Within r2SCAN+rVV10, trichromium silicide (Pm-3n) (-3% equibiaxial strain in (111)) is found to have a volume per atom of 10.7 A^3/atom. Experimentally, unstrained Cr3Si (Pm-3n) has a volume of 11.81 Å³/atom (diffraction).
Within DFT (PBEsol), NaAlS2 (R-3m) is found to have a lowest zone-centre optic mode frequency (negative when imaginary) of -103.5 cm⁻¹.
indium(III) sulfide (C2/m) was studied in r2SCAN50, where its theoretical VBM–CBM gap equals 4.24 eV. Experimentally, In2S3 (β, I41/amd) has a band gap of 2.1 eV (indirect).
Within TASK, Au2RbPSe4 (I222) (at 1.5 GPa) is found to have a theoretical minimum direct energy gap of 1.889 eV.
Within DFT (PBEsol), Mo3Rh5 (Amm2) is found to have a volume per atom of 14.0 A^3/atom.
PdNiMnO6 (P312) was studied in rVV10, where its lowest zone-centre optic mode frequency (negative when imaginary) equals 171.6 cm⁻¹.
YCsTe2 (P6_3/mmc) was studied in DFT (PBEsol), where its hole effective mass m_h* harmonically averaged over directions equals 0.405 mₑ, its G_Hill equals 16.94 GPa, its Hill-averaged Young's modulus equals 42.60 GPa, its C11 equals 47.46 GPa and its C12 equals 18.47 GPa.
iodine (P2/c) (-1% equibiaxial strain in (001)) was studied in rVV10, where its total energy per atom referenced to zero strain equals 0.291 meV atom⁻¹ and its average in-plane normal stress (+ tensile, − compressive) equals -0.111 GPa.
LaRbSe2 (P-3m1) was studied in HSE06 hybrid DFT, where its theoretical VBM–CBM gap equals 3.12 eV.
wurtzite indium arsenide (P6_3mc) (-1% [11-20] uniaxial strain) was studied in r2SCAN+D3(BJ)-ATM+SOC (remark: doubtful: the gap is so narrow that the bands may be crossed or inverted), where its theoretical VBM–CBM gap equals 0.10 eV. As measured, InAs (wurtzite, P63mc) has a band gap of 0.44 eV (nanostructure, 300 K, polarized photocurrent spectroscopy).
WLiRbO4 (I-4) was studied in DFT (PBEsol), where its bulk modulus B equals 21 GPa.
FeInCaF6 (P3m1) was studied in r2SCAN+rVV10, where its theoretical VBM–CBM gap equals 0.32 eV.
Ru2LaBGe2 (P4/mmm) was studied in DFT (PBEsol), where its lowest zone-centre optic mode frequency (negative when imaginary) equals 104.5 cm⁻¹, its phonon-limited basal-plane resistivity at room temperature equals 49.02 uOhm cm, its 300 K lattice-scattering resistivity along c equals 23.17 uOhm cm, its electron-phonon coupling constant λ equals 0.549 and its conduction-electron mean free path at room temperature equals 4.784 nm.
Within PET-MAD-S 1.6+D3(BJ) (machine-learned potential), ZnAsS3 (C2/m) is found to have a volume per atom of 20.6 A^3/atom.
BaLaCuS4 (I4mm) was studied in HSE06 hybrid DFT (remark: without LO-TO splitting), where its top zone-centre optical mode equals 289 cm⁻¹.
Within DFT (PBEsol), BiAgFr2Br3Cl3 (Fmm2) is found to have a theoretical VBM–CBM gap of 1.30 eV.